DFT results

Sr<sub>2</sub>Cd<sub>3</sub>O<sub>5</sub> (space group #160) | r2SCAN with spin-orbit coupling | r2SCAN spin splitting at the valence band maximum 0.000 meV | r2SCAN-calculated Rashba SOC parameter α of the VB edge 0.07 eV Å | fraction of the valence-band-edge spin texture along a single axis (r2SCAN) 97 % | overall weight of one spin axis in the VB-edge spin texture with the r2SCAN meta-GGA 62 % | conduction-band-edge spin splitting calculated with r²SCAN 0.000 meV
LiPdCu<sub>4</sub> (space group #51) | r²SCAN | magnetization M 0.0 Bohr magnetons per atom
ZrTcAs (space group #189) | r²SCAN (remark: the magnetic order is undecided) | magnetization M 0.0 Bohr magnetons per atom
ScCuSn (space group #186) | PBEsol | volume per atom 19 A^3/atom
Zn(CN)2 (space group P-43m) | r2SCAN, for one domain at 0 K | magnitude of d<sub>33</sub> along [001] 0.0 pC/N
Zn<sub>3</sub>TeO<sub>6</sub> (space group #146) | DD-r2SCANH with spin-orbit coupling | calculated band gap E<sub>g</sub> 4.4 eV
Zn<sub>2</sub>GeSiN<sub>4</sub> (space group #7) | r2SCAN+rVV10 | density 5.56 g/cm³ | E<sub>compound</sub> − E<sub>competing</sub> phases 2 meV/atom | E<sub>coh</sub> 4.64 eV per atom
(PCl3)(PI3) (space group P31m) | rev-vdW-DF2 | heat of formation -0.4 eV per atom
Ge<sub>2</sub>TeSe (space group #160), temperature: 600, bands: hse06, carriers: holes, doping: 19 | AMSET without the carriers' screening of phonons (r2SCAN's bands fitted to HSE06's, with spin-orbit coupling) | Fröhlich scattering rate for holes in the pristine material at 600 K 48.5 per ps | thermoelectric power from AMSET for 10¹⁹ holes/cm³ at 600 K 360 μV K⁻¹
LiPF6 (space group R-3) | r2SCAN+rVV10 | calculated E<sub>g</sub> (direct) 9.34 eV
KTlCl<sub>2</sub> (space group #139) | r2SCAN, of the electrons alone, at long wavelengths | optical birefringence 0.007 | refractive index 1.933
Be<sub>3</sub>WN<sub>4</sub> (space group #215) | r²SCAN | density 6.20 g/cm³ | E<sub>compound</sub> − E<sub>competing</sub> phases 21 meV/atom | E<sub>coh</sub> 5.77 eV per atom
MgGa2As2Se2S2 (space group P-3m1) | optB86b-vdW | density 4.25 g/cm³ | E<sub>compound</sub> − E<sub>competing</sub> phases 91 meV/atom
ilmenite-type LiNbO<sub>3</sub> (space group #148) | r²SCAN | volume per atom 11 A^3/atom [measured: volume 11.26 Å³/atom (diffraction)]
Ca<sub>2</sub>RuH<sub>4</sub> (space group #139) | r²SCAN | highest Γ-point phonon frequency without LO–TO splitting 1767 cm-1 | min. optical phonon freq. 168 cm-1 | H vibrational wavenumber (in phase with its own images) 1131 cm-1
Sc<sub>2</sub>SeS<sub>2</sub> (space group #71), temperature: 300 | Boltzmann equation in PET-OMAD (on a structure that the potential relaxed and DFT didn't) | directionally averaged lattice contribution to the thermal conductivity at 300 K (MLFF + BTE) 8.70 W/m-K | phonon thermal conductivity in the direction of highest conductivity at 300 K from Boltzmann transport calculations with an ML potential 10.70 W/m-K | min. principal κ<sub>L</sub> (300 K, BTE, MLIP) 6.00 W/m-K | κ<sub>L</sub> anisotropy (max/min) at 300 K from the phonon BTE with an ML potential 1.77 | isotropic average of κ<sub>l</sub> at 300 K in the absence of isotopic disorder (MLFF-based Boltzmann transport calculation) 8.90 W/m-K | mean ratio of phonon linewidth to phonon frequency at 300 K from the Boltzmann equation with MLIP force constants 2.0 %
BaAgBi<sub>3</sub> (space group #107) | r²SCAN | volume per atom 34 A^3/atom
K<sub>2</sub>LiCuF<sub>6</sub> (space group #225) | r²SCAN | maximum atomic magnetic moment μ<sub>max</sub> 1.22 μ_B | magnetization 0.00 T | energy gain of the FM state over the most stable alternative spin configuration -6 meV per magnetic atom
Al<sub>3</sub>AsO<sub>6</sub> (space group #147) | r2SCAN+D4 | density 4.02 g/cm³ | E<sub>compound</sub> − E<sub>competing</sub> phases 17 meV/atom
KSnBr<sub>2</sub>F (space group #4) | r²SCAN | volume per atom 32 A^3/atom
EuAl<sub>2</sub>O(BO<sub>3</sub>)<sub>2</sub> (space group #155) | r²SCAN | calculated band gap E<sub>g</sub> 0.6 eV
CsSb(CO<sub>3</sub>)F<sub>2</sub> (space group #1) | r²SCAN | density 3.89 g/cm³ | E<sub>compound</sub> − E<sub>competing</sub> phases -4 meV/atom | E<sub>coh</sub> 4.65 eV per atom
Hg<sub>8</sub>Sb<sub>3</sub>O<sub>4</sub>F<sub>15</sub> (space group #1) | r²SCAN | density 6.39 g/cm³ | E<sub>compound</sub> − E<sub>competing</sub> phases 37 meV/atom | E<sub>coh</sub> 2.90 eV per atom
Ba<sub>2</sub>PdPt (space group #51) | r²SCAN | calculated band gap E<sub>g</sub> 0.0 eV